Relaxed structures from a DFT study of Si on O's site in BaTiO3 (P4mm)

They can include metastable forms and reference structures, such as a clean host or a free molecule. Learned potentials proposed many of the starting structures, and made any amorphous part.

A periodic cell (Ba26O77SiTi26, charge +4), relaxed in r2SCAN with forces of up to 0.11 eV/Å left:
130
Lattice="11.9159 3.972 0 0 11.9159 -4.1134 3.972 0 12.3402" pbc="T T T"
Ti 2.012 9.905 -2.18
Ti 5.938 9.961 -2.175
Ti 9.83 9.981 -2.218
Ti 9.979 13.915 -2.17
O 1.893 11.797 -2.087
O 5.897 7.938 -2.002
O 2.003 7.982 -2.005
O 7.926 9.94 -2.036
O 3.96 9.964 -1.983
O 5.997 11.89 -1.972
O 9.927 11.925 -2.033
O 7.993 13.915 -1.984
O 11.912 13.877 -2.009
O 1.778 2.435 -0.193
Ba 11.604 8.179 -0.159
Ba 4.061 3.996 0.029
Ba 7.943 3.989 -0.049
O 1.943 5.974 0.02
O 9.848 5.991 0.024
Ba 4.006 7.965 0.015
Ba 7.893 7.97 -0.045
Ba 7.957 11.924 0.009
Ba 11.853 11.974 -0.007
O 5.994 1.983 0.142
O 5.953 5.973 0.148
O 2.003 9.968 0.127
O 9.839 10.014 0.143
O 9.921 13.922 0.135
O 6.011 9.887 0.22
Ba 4.252 11.703 0.302
Si 1.432 2.615 1.397
O 11.837 6.169 1.831
O 1.828 4.092 1.935
Ti 9.809 5.988 1.905
Ti 1.926 6.077 1.897
Ti 6.115 1.981 1.971
Ti 5.91 5.936 1.986
Ti 1.971 9.984 1.967
Ti 9.905 9.959 2.002
Ti 9.908 13.908 1.987
O 5.987 3.965 2.127
O 9.973 4.024 2.076
O 3.95 5.944 2.09
O 7.948 5.968 2.096
O 1.965 7.94 2.072
O 9.879 7.985 2.083
Ti 6.032 9.839 2.097
O 11.884 9.987 2.081
O 9.899 11.955 2.141
O 11.916 13.919 2.112
O 4.166 1.95 2.177
O 5.969 7.919 2.169
O 3.966 9.9 2.168
O 7.931 9.942 2.194
O 5.979 11.944 2.214
Ti 2.629 1.317 2.797
Ba 3.992 4.013 4.145
Ba 7.969 3.98 4.108
Ba 11.842 3.956 4.145
Ba 3.945 7.923 4.097
Ba 7.968 7.914 4.121
Ba 11.902 7.957 4.115
Ba 3.969 11.883 4.131
Ba 7.963 11.926 4.114
Ba 11.902 11.934 4.092
O 5.947 5.945 4.233
O 9.963 5.971 4.204
O 5.96 9.907 4.248
O 9.929 9.941 4.22
O 13.877 9.915 4.211
O 9.913 13.924 4.25
O 13.89 13.906 4.238
O 1.971 1.972 4.337
O 5.978 1.98 4.299
Ti 5.994 1.984 6.13
Ti 5.98 5.901 6.08
Ti 9.963 5.961 6.063
Ti 5.97 9.809 6.096
Ti 9.938 9.935 6.06
Ti 13.894 9.925 6.053
Ti 9.969 13.936 6.079
Ti 13.916 13.878 6.063
O 5.938 3.997 6.237
O 9.925 3.998 6.226
O 3.945 5.967 6.21
O 7.923 5.972 6.212
O 11.894 5.965 6.238
O 5.945 7.946 6.245
O 9.921 7.963 6.215
O 13.889 7.95 6.238
O 3.964 9.944 6.231
O 7.924 9.945 6.231
O 11.896 9.948 6.212
O 9.887 11.943 6.231
O 13.885 11.943 6.21
O 11.895 13.923 6.22
O 3.951 1.986 6.269
O 7.943 2.02 6.267
O 13.914 3.97 6.257
Ti 13.934 5.969 6.324
O 5.934 11.926 6.26
Ba 3.938 4.019 8.19
Ba 7.973 3.998 8.199
Ba 11.899 3.975 8.22
Ba 3.942 7.928 8.167
Ba 7.982 7.932 8.172
Ba 11.884 7.96 8.204
Ba 7.996 11.919 8.175
Ba 11.909 11.93 8.161
Ba 15.833 15.871 8.198
O 13.869 5.97 8.278
O 5.969 9.907 8.331
O 9.906 9.954 8.342
O 13.865 9.966 8.305
O 13.901 13.923 8.336
O 5.933 2.102 8.402
O 5.96 5.905 8.401
O 9.9 5.97 8.351
Ti 5.948 1.796 10.211
Ti 9.951 5.975 10.182
Ti 13.906 5.963 10.233
Ti 5.955 6.19 10.237
O 3.924 2.081 10.281
O 13.899 4.032 10.32
O 4.013 5.933 10.293
O 11.866 5.974 10.307
O 13.829 7.982 10.271
O 7.832 2.086 10.384
O 9.913 3.97 10.359
O 7.842 5.847 10.38

A periodic cell (Ba26O77SiTi26, charge -1, atomic moments summing to 0.6 μB), relaxed in r2SCAN with forces of up to 0.10 eV/Å left:
130
Lattice="11.9159 3.972 0 0 11.9159 -4.1134 3.972 0 12.3402" pbc="T T T"
Ti 9.905 9.94 -2.164
Ti 5.947 9.918 -2.121
Ti 1.956 9.961 -2.106
Ti 9.882 13.88 -2.122
O 1.978 7.921 -1.999
O 5.963 7.931 -1.994
O 3.984 9.909 -1.992
O 7.942 9.923 -1.993
O 11.895 9.935 -2.017
O 5.949 11.901 -2
O 9.907 11.903 -1.993
O 7.945 13.9 -1.992
O 11.891 13.88 -1.995
O 1.972 11.832 -1.833
Si 1.991 1.98 0.026
Ba 7.921 3.96 -0.015
Ba 4.047 4.08 -0.027
Ba 3.941 7.928 -0.018
Ba 7.936 7.934 -0.018
Ba 11.826 8.04 -0.03
Ba 3.972 11.888 0.027
Ba 7.917 11.921 -0.019
Ba 11.92 11.903 -0.021
O 5.904 1.988 0.126
O 1.973 5.903 0.136
O 5.975 5.977 0.127
O 9.958 5.952 0.116
O 1.974 9.886 0.136
O 5.954 9.903 0.108
O 9.899 9.949 0.124
O 9.926 13.891 0.111
Ti 5.89 1.991 2.005
Ti 1.966 5.915 2.005
Ti 9.926 5.949 1.977
Ti 5.954 5.973 1.985
Ti 1.962 9.891 1.977
Ti 5.943 9.92 1.972
Ti 9.903 9.935 1.972
Ti 9.906 13.892 1.968
O 5.954 3.984 2.112
O 9.922 3.971 2.114
O 3.979 5.968 2.118
O 7.948 5.959 2.116
O 5.96 7.94 2.108
O 9.922 7.949 2.108
O 1.972 7.95 2.131
O 3.968 9.917 2.109
O 7.936 9.926 2.113
O 11.886 9.943 2.117
O 5.95 11.894 2.072
O 9.913 11.917 2.116
O 7.954 13.901 2.075
O 11.904 13.894 2.112
O 3.982 1.987 2.199
O 11.886 5.958 2.202
Ti 1.936 1.989 2.3
O 1.97 4.046 2.283
Ba 11.884 3.936 4.146
Ba 3.981 3.995 4.144
Ba 7.923 3.966 4.095
Ba 3.959 7.943 4.093
Ba 7.931 7.944 4.095
Ba 11.883 7.968 4.142
Ba 3.953 11.886 4.066
Ba 7.932 11.908 4.065
Ba 11.893 11.919 4.094
O 5.951 1.985 4.203
O 5.954 5.975 4.222
O 9.911 5.96 4.242
O 5.948 9.887 4.18
O 9.917 9.931 4.23
O 9.936 13.902 4.205
O 13.883 13.891 4.229
O 1.966 1.985 4.315
O 13.882 9.967 4.256
Ti 5.933 9.964 6.043
O 5.946 11.871 6.046
Ti 5.941 1.989 6.101
Ti 5.948 5.987 6.087
Ti 9.912 5.959 6.083
Ti 9.91 9.93 6.074
Ti 13.88 9.937 6.091
Ti 9.872 13.906 6.065
Ti 13.859 13.882 6.071
O 3.947 1.986 6.217
O 5.949 3.992 6.189
O 9.918 3.973 6.225
O 13.883 3.961 6.248
Ti 13.881 5.943 6.176
O 3.956 5.974 6.224
O 7.938 5.969 6.227
O 11.89 5.961 6.246
O 5.949 7.947 6.212
O 9.92 7.951 6.23
O 13.88 7.958 6.247
O 3.955 9.919 6.211
O 7.941 9.923 6.216
O 11.896 9.939 6.232
O 9.921 11.914 6.224
O 13.881 11.926 6.24
O 11.912 13.903 6.224
O 5.962 1.98 8.104
Ba 3.956 4.003 8.177
Ba 7.934 3.988 8.171
Ba 11.893 3.957 8.213
Ba 3.972 7.961 8.212
Ba 7.911 7.96 8.212
Ba 11.9 7.953 8.216
Ba 8.018 11.806 8.212
Ba 11.883 11.934 8.214
Ba 15.788 15.776 8.204
O 5.946 6.004 8.292
O 9.921 5.966 8.336
O 13.873 5.955 8.31
O 13.879 9.947 8.336
O 9.939 9.903 8.359
O 5.945 9.974 8.356
O 13.867 13.881 8.359
Ti 5.922 2.005 10.027
O 3.953 1.987 10.215
O 7.958 1.991 10.223
O 5.948 4.016 10.156
Ti 5.946 5.957 10.153
Ti 9.927 5.97 10.177
Ti 13.898 5.951 10.181
O 9.931 3.977 10.332
O 13.887 3.977 10.33
O 7.949 5.963 10.322
O 11.916 5.955 10.331
O 13.888 7.941 10.327

A periodic cell (Ba26O77SiTi26, charge +1, atomic moments summing to 0.6 μB), relaxed in r2SCAN:
130
Lattice="11.9159 3.972 0 0 11.9159 -4.1134 3.972 0 12.3402" pbc="T T T"
Ba 11.687 15.738 -4.046
Ti 9.913 9.916 -2.156
Ti 5.995 9.878 -2.094
Ti 1.967 9.96 -2.125
Ti 9.861 13.858 -2.098
O 1.982 7.934 -1.99
O 5.976 7.919 -1.975
O 3.988 9.893 -1.986
O 7.952 9.902 -1.969
O 11.904 9.942 -2.023
O 5.983 11.882 -1.973
O 9.904 11.893 -1.984
O 7.939 13.883 -1.978
O 11.906 13.872 -1.993
O 1.978 11.838 -1.883
Si 2.031 1.631 -0.181
Ba 4.008 4.03 -0.032
Ba 7.918 3.953 -0.013
Ba 3.969 7.93 -0.014
Ba 7.957 7.911 -0.002
Ba 11.86 7.994 -0.023
Ba 3.988 11.866 0.012
Ba 7.933 11.896 -0.01
Ba 11.902 11.906 -0.02
O 5.925 1.98 0.133
O 1.976 5.936 0.121
O 9.95 5.947 0.121
O 5.958 5.961 0.135
O 1.989 9.892 0.141
O 5.968 9.886 0.123
O 9.92 9.922 0.134
O 9.928 13.876 0.115
Ti 5.915 1.974 2.008
Ti 5.968 5.946 1.985
Ti 9.937 5.947 1.986
Ti 1.982 5.97 1.954
Ti 1.968 9.91 1.973
Ti 5.952 9.906 1.962
Ti 9.913 9.913 1.974
Ti 9.902 13.877 1.978
O 1.98 3.876 2.057
O 5.949 3.971 2.116
O 9.894 3.954 2.136
O 3.952 5.938 2.117
O 7.922 5.957 2.117
O 1.984 7.915 2.118
O 9.917 7.939 2.122
O 3.983 9.919 2.129
O 7.934 9.923 2.131
O 11.913 9.906 2.113
O 5.95 11.899 2.066
O 9.921 11.907 2.126
O 7.96 13.901 2.077
O 11.932 13.889 2.108
O 3.995 1.948 2.192
O 11.876 5.923 2.173
O 5.947 7.951 2.15
Ti 1.971 1.964 2.251
Ba 11.879 3.926 4.127
Ba 3.978 3.973 4.102
Ba 7.932 3.959 4.088
Ba 3.969 7.944 4.099
Ba 7.929 7.945 4.101
Ba 11.894 7.947 4.103
Ba 3.947 11.883 4.098
Ba 7.938 11.907 4.104
Ba 11.897 11.911 4.085
O 1.97 1.942 4.236
O 5.962 1.984 4.213
O 5.948 5.967 4.233
O 9.909 5.961 4.23
O 9.918 9.925 4.227
O 13.892 9.91 4.21
O 9.95 13.907 4.194
O 13.905 13.891 4.218
O 5.959 10.047 4.347
Ti 13.885 9.936 6.047
Ti 5.943 1.93 6.083
Ti 5.955 5.891 6.08
Ti 13.89 5.937 6.145
Ti 9.927 5.955 6.063
Ti 9.931 9.92 6.06
Ti 9.84 13.906 6.057
Ti 13.834 13.887 6.059
O 3.952 1.985 6.2
O 5.946 4.003 6.209
O 9.926 3.977 6.211
O 13.903 3.969 6.238
O 3.96 5.979 6.207
O 7.93 5.979 6.217
O 11.903 5.957 6.21
O 13.887 7.943 6.204
O 5.953 7.988 6.223
O 9.921 7.955 6.215
Ti 5.935 9.808 6.189
O 11.909 9.938 6.205
O 9.937 11.925 6.216
O 13.906 11.916 6.206
O 11.954 13.911 6.212
O 3.999 9.987 6.268
O 7.941 9.98 6.267
O 5.964 12.339 6.817
O 5.982 1.926 8.107
Ba 3.899 4.04 8.126
Ba 7.974 4.01 8.147
Ba 11.892 3.956 8.201
Ba 7.968 7.949 8.22
Ba 11.904 7.949 8.19
Ba 3.925 7.952 8.218
Ba 11.903 11.918 8.204
O 5.944 6.034 8.282
O 9.934 5.965 8.339
O 13.863 5.959 8.283
O 13.874 9.938 8.338
Ba 8.17 11.744 8.31
O 5.958 9.93 8.351
O 9.988 9.876 8.381
O 13.845 13.857 8.373
Ti 5.832 2.258 9.945
Ti 5.943 6.049 10.132
O 3.949 2.078 10.159
O 7.979 2.071 10.199
O 5.937 4.077 10.171
Ti 9.924 5.948 10.181
Ti 13.862 5.954 10.156
O 9.957 3.988 10.338
O 13.906 3.993 10.317
O 7.943 5.968 10.313
O 11.926 5.961 10.324
O 13.885 7.941 10.324

A periodic cell (Ba26O77SiTi26, charge +6), relaxed in r2SCAN:
130
Lattice="11.9159 3.972 0 0 11.9159 -4.1134 3.972 0 12.3402" pbc="T T T"
Ti 9.922 9.861 -2.183
Ti 5.982 9.949 -2.131
Ti 2.039 10.025 -2.094
Ti 9.971 13.765 -2.091
O 5.951 7.908 -1.988
O 2.012 7.958 -1.967
O 7.965 9.908 -2.008
O 3.976 9.957 -1.965
O 1.925 11.922 -1.952
O 5.978 11.925 -1.997
O 9.917 11.933 -1.976
O 11.901 13.874 -1.958
O 7.955 13.967 -1.972
O 11.933 9.997 -1.929
O 10.746 6.208 -0.293
Ba 3.918 3.972 0.029
Ba 7.965 3.958 0.027
Ba 3.991 7.982 0.016
Ba 7.976 7.969 0.005
Ba 4.009 11.903 0.023
Ba 7.938 11.912 -0.016
O 5.978 2.013 0.137
O 5.944 5.946 0.1
O 1.99 9.926 0.128
O 6.01 9.905 0.119
Ba 11.895 12.014 0.05
O 9.927 13.934 0.11
O 2.042 6.024 0.174
O 9.847 10.033 0.243
O 1.369 1.902 0.347
Ba 11.831 8.556 0.336
Ti 6.072 2.004 1.983
O 10.137 4.24 2.006
Ti 5.875 5.951 1.963
Ti 5.934 9.893 1.959
Ti 1.969 9.993 1.965
Ti 9.905 13.974 1.973
O 3.936 1.989 2.063
O 1.897 3.892 2.148
O 5.949 3.983 2.121
O 7.946 5.967 2.077
Ti 2.002 6.119 2.1
O 5.979 7.928 2.11
O 10.053 7.868 2.137
O 4.007 9.911 2.09
Ti 9.83 10.072 2.106
O 5.981 11.91 2.083
O 11.932 13.901 2.11
O 13.912 15.877 2.097
Ti 2.157 2.034 2.235
O 3.989 5.944 2.152
O 2.043 7.962 2.168
O 7.962 9.903 2.192
O 9.918 11.94 2.174
Ti 9.726 6.012 2.346
O 11.972 10.063 2.268
Ba 3.982 11.825 4.003
O 1.912 1.979 4.119
Ba 4.007 7.955 4.13
Ba 8.006 11.876 4.054
Ba 11.916 11.967 4.142
O 5.944 1.995 4.192
Ba 3.996 4.001 4.158
Ba 7.927 3.958 4.152
Ba 11.898 3.957 4.183
O 2.036 5.973 4.248
O 5.985 5.964 4.24
O 9.955 5.971 4.176
Ba 7.924 7.966 4.177
Ba 11.922 8.035 4.227
O 13.909 13.912 4.244
O 5.985 9.901 4.251
O 9.926 9.936 4.26
O 9.925 13.92 4.27
Ti 5.987 1.95 6.041
Ti 5.958 5.919 6.069
Ti 5.992 9.855 6.077
Ti 9.907 10.003 6.126
Ti 13.906 9.979 6.109
Ti 13.931 13.886 6.068
Ti 10.018 13.957 6.104
O 3.945 1.978 6.189
O 7.953 1.987 6.182
O 5.979 3.981 6.212
O 9.928 3.953 6.241
O 11.92 5.947 6.222
O 7.983 5.961 6.243
Ti 13.918 6.003 6.195
O 13.916 7.915 6.228
O 3.986 9.922 6.214
O 11.951 9.938 6.241
O 6.143 11.861 6.191
O 13.922 11.924 6.231
O 11.912 13.892 6.24
O 4.008 5.951 6.255
Ti 9.936 6.037 6.278
O 5.981 7.939 6.264
O 9.955 7.914 6.253
O 7.984 9.881 6.252
O 9.908 11.912 6.255
O 6.058 1.982 8.167
Ba 4.007 3.974 8.206
Ba 7.978 4.016 8.182
Ba 11.904 3.957 8.204
Ba 3.997 7.911 8.208
Ba 7.936 7.96 8.245
Ba 11.913 7.968 8.235
Ba 7.974 11.915 8.245
Ba 11.926 11.912 8.214
O 13.908 5.939 8.272
O 9.949 5.958 8.318
O 13.94 9.952 8.33
Ba 15.845 15.55 8.285
O 5.995 9.924 8.4
O 9.925 9.93 8.364
O 13.868 13.858 8.399
O 5.971 5.884 8.493
Ti 6.208 1.742 9.917
O 4.123 1.505 10.123
Ti 13.807 5.872 10.143
Ti 9.833 5.966 10.271
Ti 5.898 6.161 10.305
O 13.985 7.983 10.265
O 7.944 2.079 10.364
O 9.976 3.995 10.36
O 13.845 3.968 10.367
O 7.944 5.872 10.381
O 12.01 5.982 10.409
O 5.398 3.445 10.726
Si 4.347 2.342 11.472

A periodic cell (Ba26O77SiTi26, charge +5, atomic moments summing to 0.8 μB), relaxed in r2SCAN:
130
Lattice="11.9159 3.972 0 0 11.9159 -4.1134 3.972 0 12.3402" pbc="T T T"
Ti 1.985 9.801 -2.16
O 1.903 12.019 -2.189
Ti 5.946 9.933 -2.125
Ti 9.892 9.993 -2.127
Ti 9.955 13.932 -2.104
O 0.027 5.968 -1.985
O 1.99 7.957 -2.004
O 5.911 7.963 -1.986
O 7.958 9.894 -1.986
O 3.937 9.994 -1.993
O 5.984 11.929 -1.975
O 9.932 11.885 -1.968
O 11.916 13.919 -2.009
O 7.973 13.91 -1.947
O 1.543 1.865 -0.223
Ba 7.908 3.947 -0.01
Ba 3.99 3.995 0.001
O 9.968 5.923 0.005
Ba 3.963 7.97 -0.01
Ba 7.892 7.987 0
Ba 11.856 8.083 0.026
Ba 7.939 11.916 0.009
Ba 11.897 11.949 -0.013
O 5.988 1.995 0.15
O 2.003 5.975 0.126
O 5.937 5.952 0.113
O 5.961 9.942 0.134
O 9.923 9.931 0.123
O 1.981 9.995 0.094
Ba 4.035 11.871 0.066
O 9.934 13.918 0.121
Si 1.256 1.398 1.258
Ti 9.8 5.985 1.925
Ti 6.105 1.982 1.987
Ti 5.887 5.949 1.953
O 11.893 5.919 2.011
Ti 1.949 6.107 1.969
Ti 5.932 9.895 1.988
Ti 1.953 10.001 1.959
Ti 9.88 9.98 1.968
Ti 9.924 13.937 1.966
O 6 4.007 2.139
O 9.942 3.96 2.084
O 4.015 5.99 2.136
O 7.98 5.963 2.06
O 9.959 7.896 2.085
O 2.005 7.98 2.102
O 5.99 7.965 2.108
O 3.996 9.948 2.114
O 7.981 9.931 2.116
O 11.959 9.937 2.115
O 5.968 11.944 2.129
O 9.944 11.909 2.107
O 11.923 13.919 2.097
O 4.127 2.024 2.17
O 2.071 4.107 2.191
Ti 2.546 2.507 2.784
Ba 7.973 4.003 4.122
Ba 11.908 3.993 4.149
Ba 4.006 7.955 4.102
Ba 7.963 7.953 4.09
Ba 3.994 11.861 4.078
Ba 7.975 11.892 4.069
Ba 11.902 11.908 4.068
O 9.959 5.97 4.219
Ba 11.865 8.002 4.156
O 5.978 9.921 4.226
O 9.932 9.935 4.235
O 9.938 13.908 4.236
O 13.871 13.885 4.179
O 5.968 2.021 4.284
Ba 4.195 4.175 4.34
O 6.011 6.009 4.285
O 13.917 9.939 4.259
O 1.979 1.999 4.4
Ti 13.894 13.813 5.991
Ti 6.003 1.967 6.115
Ti 9.986 5.992 6.082
Ti 6.027 9.909 6.068
Ti 13.93 9.936 6.087
Ti 9.975 9.951 6.08
Ti 10.03 13.901 6.064
O 9.934 3.978 6.221
Ti 6.069 6.006 6.15
O 9.915 7.968 6.227
O 3.902 9.88 6.167
O 11.885 9.934 6.23
O 7.91 9.981 6.235
O 9.933 11.94 6.234
O 13.849 11.925 6.209
O 5.857 11.951 6.184
O 11.913 13.934 6.207
O 3.958 2.017 6.284
O 7.958 1.996 6.255
O 5.982 4.019 6.274
O 13.906 3.978 6.269
O 3.946 5.991 6.266
O 7.958 5.989 6.256
O 11.897 5.981 6.287
O 5.969 7.974 6.261
O 13.896 7.957 6.279
Ti 13.966 6.012 6.381
Ba 15.656 15.558 8.02
Ba 3.982 4.035 8.229
Ba 7.969 3.99 8.186
Ba 11.89 3.974 8.203
Ba 3.956 7.915 8.205
Ba 7.96 7.963 8.213
Ba 11.877 7.995 8.23
Ba 8.01 11.879 8.229
Ba 11.924 11.907 8.217
O 5.935 9.932 8.339
O 5.903 1.996 8.359
O 5.971 5.967 8.376
O 9.904 5.968 8.368
O 13.946 5.974 8.35
O 13.892 9.938 8.377
O 9.913 9.952 8.37
O 13.836 13.841 8.381
Ti 6.181 1.945 10.156
Ti 5.905 5.902 10.214
Ti 9.8 5.956 10.198
O 13.936 4.048 10.278
O 11.857 5.986 10.341
Ti 13.632 5.976 10.299
O 7.954 1.972 10.369
O 5.879 3.907 10.364
O 9.909 3.977 10.353
O 7.915 5.93 10.366
O 14.012 7.843 10.355

A periodic cell (Ba12O35SiTi12, charge +6), relaxed in r2SCAN with forces of up to 0.29 eV/Å left:
60
Lattice="-3.972 -7.944 -4.1134 3.972 -7.944 4.1134 -7.944 3.972 4.1134" pbc="T T T"
Ti -5.889 -5.829 -2.077
O -5.917 -8.007 -2.028
O -2.056 -7.914 -2.023
Ti -2.008 -6.127 -1.932
O -7.885 -5.906 -1.909
O -3.993 -5.823 -1.881
Ba -3.904 -11.91 -0.065
O -1.949 -2.051 -0.071
Ba 0.004 -15.81 0.018
Ba -0.409 -11.818 0.025
Ba -7.898 -7.913 -0.047
O -1.984 -5.92 0.04
Ba -7.925 -3.785 0.029
Ba -3.963 -7.953 0.096
O -9.892 -5.872 0.077
O -5.988 -5.931 0.096
Ba -3.966 -3.944 0.065
O -1.981 -13.901 0.179
O -5.853 -1.98 0.152
O -2.104 -9.849 0.284
Ti -6.176 -10.111 1.747
Ti -9.869 -5.958 1.88
Ti -5.959 -5.862 1.869
Ti -1.872 -5.887 1.939
O 0.095 -10.013 2.038
O 0.034 -5.956 2.045
Ti -5.754 -1.959 2.046
Ti -1.85 -1.917 2.009
O -5.863 -11.851 2.144
Ti -1.733 -9.84 2.085
O -6.405 -7.912 2.138
O -1.866 -7.91 2.145
O -4.081 -6.047 2.139
O -1.974 -4.029 2.052
O -3.935 -2.032 2.113
O 0.002 -2.004 2.054
O -8.144 -1.81 2.056
O -2.075 -11.839 2.175
O -8.025 -5.852 2.158
O -5.981 -3.988 2.162
O -5.794 0.017 2.214
O -4.53 -9.342 2.628
Si -5.661 -8.399 3.5
Ba -3.949 -4.074 4.014
Ba 0.171 -7.877 4.131
Ba -7.951 -3.963 4.091
O -5.97 -2.006 4.143
O -1.943 -2.045 4.084
Ba -7.863 0.03 4.084
O -6.291 -9.64 4.342
Ba -3.273 -7.755 4.337
O -1.785 -5.807 4.319
O -5.762 -7.064 4.487
Ti -5.969 -1.933 5.957
O -5.954 -4.049 6.066
O -4.034 -2.098 6.104
O -5.961 -0.008 6.104
O -3.945 -5.938 6.23
Ti -1.758 -5.877 6.204
Ti -5.795 -5.832 6.28

A periodic cell (Ba26O77SiTi26, charge +6), relaxed in r2SCAN:
130
Lattice="11.9159 3.972 0 0 11.9159 -4.1134 3.972 0 12.3402" pbc="T T T"
O 6.076 13.883 -3.962
Ti 6.033 9.972 -2.173
Ti 9.992 10.015 -2.211
Ti 10.062 13.93 -2.166
Ti 2.082 9.864 -2.136
O 7.957 9.927 -2.052
O 9.944 11.899 -2.055
O 2.018 7.885 -1.95
O 5.952 7.911 -2.039
O 3.972 9.922 -1.998
O 11.897 9.994 -1.997
O 1.992 11.921 -2.029
O 5.955 11.913 -1.984
O 8.016 13.861 -1.982
O 11.945 13.876 -2.004
Si 2.336 3.489 -0.68
Ba 7.977 7.978 -0.054
Ba 8.108 4.016 0
Ba 4.076 7.936 -0.008
Ba 11.545 8.005 0.017
Ba 4.044 11.908 -0.016
Ba 8.003 11.901 -0.022
Ba 11.913 11.921 -0.005
O 2.011 9.917 0.07
O 6.001 9.899 0.121
O 9.908 9.997 0.134
O 9.985 13.87 0.126
O 1.706 2.26 0.177
Ba 4.711 4.149 0.247
O 9.941 5.945 0.174
O 6.167 6.096 0.237
O 2.219 4.846 0.253
Ti 2.029 10.012 1.905
O 3.796 2.16 2.039
Ti 9.999 5.979 2.026
O 2.028 7.858 1.968
O 12.063 9.819 2.018
Ti 6.002 9.963 1.957
Ti 9.909 9.963 1.993
O 2.005 11.883 2.025
Ti 9.994 13.899 1.958
Ti 6.189 1.989 2.052
O 9.994 3.967 2.122
O 3.997 5.917 2.134
Ti 6.16 6.103 2.124
O 9.925 7.986 2.147
O 3.994 9.896 2.069
O 7.98 9.966 2.129
O 5.969 11.909 2.076
O 9.995 11.911 2.144
O 7.956 13.88 2.086
O 11.948 13.876 2.11
Ti 1.988 1.797 2.191
O 6.143 3.926 2.246
O 8.02 5.99 2.221
Ti 2.069 6.075 2.186
O 11.934 6.062 2.188
O 6.027 7.973 2.194
Ba 3.946 11.857 3.961
O 1.987 2.054 4.106
Ba 4.091 3.976 4.137
Ba 8.044 3.964 4.133
Ba 11.915 3.955 4.134
O 2.019 5.894 4.061
Ba 4.043 7.968 4.109
Ba 8.03 7.989 4.144
Ba 8.02 11.901 4.07
Ba 11.947 11.937 4.09
O 5.99 1.954 4.186
O 6.018 5.992 4.226
Ba 11.879 7.992 4.164
O 5.989 9.954 4.233
O 9.972 9.983 4.242
O 13.949 13.879 4.189
O 9.96 5.96 4.254
O 9.901 13.913 4.315
Ti 6.044 1.965 6.043
Ti 14.03 13.979 6.027
Ti 6.06 5.93 6.07
Ti 9.994 5.965 6.084
Ti 13.942 6.051 6.085
Ti 6.045 9.865 6.054
Ti 9.976 9.983 6.096
Ti 10.178 13.938 6.139
O 3.952 1.983 6.164
O 5.983 3.983 6.196
O 9.953 3.956 6.237
O 11.936 5.949 6.196
O 3.958 5.959 6.176
O 7.954 5.961 6.243
O 13.9 7.923 6.161
O 5.981 7.968 6.223
O 9.96 7.973 6.221
O 4.002 9.968 6.205
O 7.965 9.957 6.229
O 11.937 9.984 6.201
Ti 13.969 10.02 6.158
O 6.04 11.936 6.209
O 13.948 11.883 6.158
O 11.979 13.876 6.199
O 9.871 11.996 6.26
Ba 3.96 3.993 8.121
O 5.99 1.942 8.199
Ba 8.005 3.954 8.22
Ba 11.942 3.959 8.153
O 13.891 5.951 8.22
Ba 4.016 7.988 8.168
Ba 8.014 7.978 8.18
Ba 11.927 7.996 8.165
O 13.946 9.949 8.239
Ba 11.971 11.936 8.202
Ba 7.989 11.998 8.23
O 5.967 5.961 8.298
O 9.946 5.957 8.317
O 9.943 9.972 8.332
O 13.958 13.915 8.329
O 5.994 9.925 8.377
Ti 5.738 1.764 9.952
Ti 5.992 6.021 10.079
Ti 10.009 5.994 10.126
Ti 13.859 5.995 10.059
O 3.916 1.858 10.197
O 13.907 7.907 10.235
O 5.556 3.951 10.296
O 10.026 3.981 10.344
O 13.894 3.952 10.275
O 11.938 5.959 10.274
O 7.873 5.851 10.364
O 7.442 2.547 10.813
Ba 3.989 0.012 12.312

A periodic cell (Ba12O35SiTi12, charge +6), relaxed in r2SCAN with forces of up to 0.23 eV/Å left:
60
Lattice="-3.972 -7.944 -4.1134 3.972 -7.944 4.1134 -7.944 3.972 4.1134" pbc="T T T"
Ti -6.206 -5.898 -2.111
O -3.966 -9.885 -2.042
O -5.874 -7.905 -1.982
O -2.016 -7.898 -2.037
O -7.981 -5.904 -1.976
Ti -1.695 -6.105 -1.723
Ba -0.64 -11.86 -0.258
Ba -0.015 -15.756 0.006
O -9.942 -5.866 0.033
Ba -7.882 -3.931 -0.002
Ba -3.942 -3.936 0.017
O -5.933 -9.843 0.084
O -2.043 -9.846 0.132
Ba 0.046 -8.087 0.065
Ba -3.925 -7.959 0.062
O -5.908 -6.006 0.114
O -2.008 -5.955 0.066
O -1.938 -1.933 0.062
O -2.057 -13.938 0.171
O -5.876 -2.018 0.161
O 0.947 -13.412 1.137
Ti -9.959 -5.907 1.845
Ti -6.013 -10.028 1.901
Ti -2.03 -9.886 1.975
O -7.936 -5.995 2.047
O 0.002 -5.962 2.045
Ti -5.931 -5.815 1.954
Ti -5.822 -1.918 1.992
Ti -1.929 -1.851 2.03
O -1.908 -11.976 2.133
O -3.929 -9.923 2.117
O -1.874 -7.96 2.096
O -4.02 -6.059 2.145
Ti -1.915 -5.865 2.099
O -5.905 -4.027 2.145
O -1.978 -3.998 2.083
O -7.871 -2.062 2.062
O -3.91 -1.969 2.106
O -5.917 0.03 2.12
O -9.483 0.052 2.112
O -5.928 -11.822 2.175
O 0.087 -9.981 2.173
Ti 1.942 -9.789 2.26
O -5.908 -8.546 3.181
Ba -3.506 -7.9 4.053
Ba 0.021 -7.894 4.104
Ba -3.959 -3.985 4.081
Ba -0.053 -3.922 4.071
O -5.967 -2.02 4.138
Ba -3.996 0.03 4.079
Ba -7.906 0.062 4.147
O -1.918 -5.87 4.181
O -6.123 -6.421 4.349
Si -6.155 -8.052 4.735
Ti -5.999 -1.989 5.935
O -6.074 0.022 6.03
Ti -2.075 -5.922 6.138
O -5.946 -3.976 6.146
O -3.992 -1.952 6.144
O -3.89 -5.824 6.186
